We ran DFT (r2SCAN) on indium phosphide (InP) and found that its volume per atom is 25.7 Å3/atom. Experiment gives it a volume of 25.27 Å³/atom (diffraction).

We ran revPBE on ZrNF in P4/nmm and found that its volume per atom is 12.7 Å3/atom.

We ran DFT (PBE) on scandium tantalum oxide (ScTaO4) in Cmc21, orthorhombic and found that its volume per atom is 13.1 Å3/atom.

When ordered Sn0.5Ge2.5C in P3m1, trigonal is calculated with optB88-vdW, the volume per atom is 21.2 Å3/atom.

When the Al-Ag compound AlAg in P4/nmm, tetragonal is calculated with PET-OMat-S (machine-learned potential), the volume per atom is 17.0 Å3/atom. In experiments on AlAg (R-3m), the volume is 17.18 Å³/atom (diffraction).

We ran DFT (PBE) on In3Al2BP6 in Cm and found that its volume per atom is 21.7 Å3/atom.

When α-SnO in P4/nmm is calculated with rev-vdW-DF2, the volume per atom is 17.9 Å3/atom. In experiments on it, the volume is 18.13 Å³/atom (296 K, diffraction).

We ran DFT-LDA on WSSe in R3m, rhombohedral (at 2 GPa) and found that its volume per atom is 17.6 Å3/atom.

We ran DFT-LDA on yttrium rhodium carbide (YRh3C) in Pm-3m, cubic and found that its volume per atom is 13.8 Å3/atom.

When the Ti-Ta-Mo compound TiTaMo4 in P2/m, monoclinic is calculated with PET-OMAD-S (machine-learned potential), the volume per atom is 15.6 Å3/atom.

We ran DFT (PBEsol) on hcp Cu in P63/mmc, hexagonal (at 9 GPa) and found that its volume per atom is 10.8 Å3/atom. Experimentally, Cu (Fm-3m) at ambient pressure has a volume of 11.81 Å³/atom (diffraction).

We ran DFT (r2SCAN) on titanium molybdenum aluminum carbide (Ti3Mo3Al2C4) in P-3m1, trigonal and found that its volume per atom is 12.3 Å3/atom.

We ran DFT-LDA on Ti3C2Ge in P63/mmc and found that its volume per atom is 11.7 Å3/atom.

We ran PBE+D3(BJ) on bismuth telluride (Bi2Te) in P4/nmm, tetragonal and found that its volume per atom is 30.0 Å3/atom.

When zirconium molybdenum nitride (ZrMoN2) in P-3m1, trigonal is calculated with DFT-LDA, the volume per atom is 10.7 Å3/atom.

We ran DFT (r2SCAN) on wurtzite GaSb and found that its volume per atom is 28.7 Å3/atom.

When CSi3 in R3m, rhombohedral (+1.2% biaxial strain in the (0001) plane) is calculated with DFT (PBE), the volume per atom is 15.1 Å3/atom.

We ran SevenNet-l3i5 (machine-learned potential) on lanthanum yttrium oxide (LaYO3) in P3m1, trigonal and found that its volume per atom is 15.3 Å3/atom.

We ran DFT (PBEsol) on lutetium tungsten arsenide (LuWAs3) in R-3c, rhombohedral (at 4 GPa) and found that its volume per atom is 19.9 Å3/atom.

We ran DFT (PBEsol) on ordered Hf0.5Ti0.5O2 in Pc, monoclinic and found that its volume per atom is 10.7 Å3/atom.

When tin sulfide (SnS) in F-43m, cubic is calculated with DFT (PBEsol), the volume per atom is 33.0 Å3/atom. Experimentally, SnS (Pnma) has a volume of 24.31 Å³/atom (diffraction).

We ran DFT (PBE) on the Hf-Co-Ga compound HfCoGa5 in P4/mmm, tetragonal (+1% biaxial strain in the (001) plane) and found that its volume per atom is 16.6 Å3/atom.

We ran DFT (PBE) on ordered Sc0.75Al0.25N in R-3m, rhombohedral (-1.5% uniaxial strain along [11-20]) and found that its volume per atom is 10.7 Å3/atom.

When HgTiNSb in P3m1, trigonal is calculated with DFT (PBE), the volume per atom is 24.3 Å3/atom.